CeN (space group Fm-3m), -0.5% biaxial strain in the (111) plane by r²SCAN (remark: doubtful) => density of states within about 0.2 eV of the Fermi level 1.159 states/eV per atom
Pd6BBi2 (space group Fm-3m) by GGA-PBEsol => density of states within about 0.2 eV of the Fermi level 0.536 states/eV per atom, shear modulus (Hill average) 19.71 GPa, Young's modulus (Hill average) 56.58 GPa, elastic constant C11 177.0 GPa, elastic constant C12 130.0 GPa, elastic constant C44 17.54 GPa
bcc Ag by HSE06 => density of states within about 0.2 eV of the Fermi level 0.244 states/eV per atom, mean Fermi velocity 16.11 10⁵ m/s
Ti3C2N (space group Immm) by LDA => density of states within about 0.2 eV of the Fermi level 0.271 states/eV per atom
HfZrMoN2 (space group Cm) by SOGGA => density of states within about 0.2 eV of the Fermi level 0.321 states/eV per atom
YFeB (space group P4/nmm), at 4 GPa by r2SCAN+SOC => density of states within about 0.2 eV of the Fermi level 0.736 states/eV per atom, largest spin moment on one atom 1.375 μB, largest orbital moment on one atom, in size 0.027 μB
TiTaS2Te2 (space group P3m1), on the lattice of ZrTaS2Te2 by LDA => density of states within about 0.2 eV of the Fermi level 0.641 states/eV per atom
WMo6 (space group C2/m) by mBEEF => density of states within about 0.2 eV of the Fermi level 0.599 states/eV per atom
eta-AuSn4 (space group Ccce) by r²SCAN => density of states within about 0.2 eV of the Fermi level 0.404 states/eV per atom
Mg2Nb2Sc (space group I4/mmm) by LDA (remark: doubtful) => density of states within about 0.2 eV of the Fermi level 0.786 states/eV per atom
CuNiO2 (space group R-3m), on the lattice of CuFeO2 by vdW-DF-C09 (remark: doubtful: a control may not isolate what it is meant to, or may not be quite as described) => density of states within about 0.2 eV of the Fermi level 0.605 states/eV per atom, mean Fermi velocity 2.162 10⁵ m/s, spin polarisation near the Fermi level 76.04 %, largest spin moment on one atom 0.726 μB
Cu2ZnGaTe4 (space group I-4), -1% uniaxial strain along [100] by r²SCAN => density of states within about 0.2 eV of the Fermi level 0.434 states/eV per atom, energy relative to the unstrained cell 0.532 meV/atom, uniaxial stress, positive in tension -0.620 GPa
Heusler TiCo2Al, +1% uniaxial strain along [001] by LDA => density of states within about 0.2 eV of the Fermi level 0.806 states/eV per atom, mean Fermi velocity 2.438 10⁵ m/s, spin polarisation near the Fermi level 15.59 %, largest spin moment on one atom 0.275 μB, energy relative to the unstrained cell 0.546 meV/atom, uniaxial stress, positive in tension 0.989 GPa; vs expt.: unstrained TiCo2Al (Fm-3m): ordered moment 0.35 μB (for Co)
Ba6AlSbAs (space group P-6) by r2SCAN-L => density of states within about 0.2 eV of the Fermi level 0.802 states/eV per atom
AgCu2 (space group Cmcm) by AM05 => density of states within about 0.2 eV of the Fermi level 0.301 states/eV per atom
Mn2Ge (space group P63/mmc), +2.25% biaxial strain in the (0001) plane, other dimensions held by MS2 => density of states within about 0.2 eV of the Fermi level 0.538 states/eV per atom, spin polarisation near the Fermi level -24.49 %, largest spin moment on one atom 2.886 μB
T′-La2CuO4 (space group I4/mmm) by optB88-vdW => density of states within about 0.2 eV of the Fermi level 0.176 states/eV per atom
NbZn2Co (space group P4/mmm) by HSE06 => density of states within about 0.2 eV of the Fermi level 0.524 states/eV per atom, mean Fermi velocity 5.741 10⁵ m/s
double perovskite Ba2CoWO6 by r²SCAN => density of states within about 0.2 eV of the Fermi level 0.503 states/eV per atom, spin polarisation near the Fermi level -100 %, shear modulus (Hill average) 43.44 GPa, Young's modulus (Hill average) 118.5 GPa, elastic constant C11 161.5 GPa, elastic constant C12 136.7 GPa
V6AgAu (space group Pm-3) by SG4 => density of states within about 0.2 eV of the Fermi level 1.721 states/eV per atom
CuAg (space group Pmma), on the lattice of AgAu by HSE06 => density of states within about 0.2 eV of the Fermi level 0.274 states/eV per atom
IrCo2 (space group Fd-3m) by PBEsol+SOC => density of states within about 0.2 eV of the Fermi level 1.499 states/eV per atom, largest spin moment on one atom 1.767 μB, largest orbital moment on one atom, in size 0.084 μB
HfTi5Sn4 (space group P4/m) by r²SCAN => density of states within about 0.2 eV of the Fermi level 0.840 states/eV per atom
MgScAu (space group P-62m) by r2SCAN+SOC => density of states within about 0.2 eV of the Fermi level 0.789 states/eV per atom